DFT results

PET-OMAD-S+D3(BJ) (machine-learned potential) run on monoclinic MgZnW2O8 (P2), -1.2% [001] uniaxial strain finished: mean atomic volume = 10.7 Å^3/atom
PET-OMAD-S (machine-learned potential) run on tetragonal lead dibromide (PbBr2) (P42/mnm) finished: mean atomic volume = 37.5 Å^3/atom [lab value: PbBr2 (Pnma): volume = 30.32 Å³/atom (diffraction)]
GFN1-xTB (tight binding) run on Ti (P6/mmm) finished: mean atomic volume = 18.3 Å^3/atom [lab value: Ti (P63/mmc): volume = 17.66 Å³/atom (diffraction)]
PET-MAD-S 1.6 (machine-learned potential) run on orthorhombic InAlSb2 (Ima2) finished: mean atomic volume = 32.1 Å^3/atom
GGA-PBEsol run on Cd2Cl3Br (P-6m2) finished: mean atomic volume = 30.1 Å^3/atom
rev-vdW-DF2 run on monoclinic SnSi2O6 (C2), +1% [001] uniaxial strain finished: mean atomic volume = 13.8 Å^3/atom
SevenNet-l3i5 (machine-learned potential) run on rhombohedral bismuth cobaltate (BiCoO3) (R3c) finished: mean atomic volume = 12.7 Å^3/atom
GGA-PBEsol run on delta-titanium(II) hydride (Fm-3m) finished: mean atomic volume = 7.0 Å^3/atom [lab value: volume = 7.42 Å³/atom (diffraction)]
GGA-PBEsol run on trigonal Cu2GeSTe2 (P3m1) finished: mean atomic volume = 19.2 Å^3/atom
LDA run on monoclinic In4P3Cl3 (Cm) finished: mean atomic volume = 24.2 Å^3/atom
GGA-PBEsol run on orthorhombic tridymite (SiO2) (C2221) finished: mean atomic volume = 15.3 Å^3/atom [lab value: volume = 15.08 Å³/atom (diffraction)]
GGA-PBEsol run on ZrWHfC3 (P3m1) finished: mean atomic volume = 11.6 Å^3/atom
rev-vdW-DF2 run on metallic silver (Ag) finished: mean atomic volume = 17.2 Å^3/atom [lab value: volume = 17.05 Å³/atom (293 K, diffraction)]
revPBE run on Nd2CuO4-type La2PdO4, at 2 GPa finished: mean atomic volume = 15.2 Å^3/atom [lab value: La2PdO4 (I4/mmm) at ambient pressure: volume = 14.82 Å³/atom (diffraction)]
GGA-PBEsol run on orthorhombic NbW4 (Fmmm), -3% [010] uniaxial strain finished: mean atomic volume = 15.8 Å^3/atom
PET-OMat-S (machine-learned potential) run on Na2MgSn (P63/mmc) finished: mean atomic volume = 28.1 Å^3/atom [lab value: volume = 27.85 Å³/atom (293 K, diffraction)]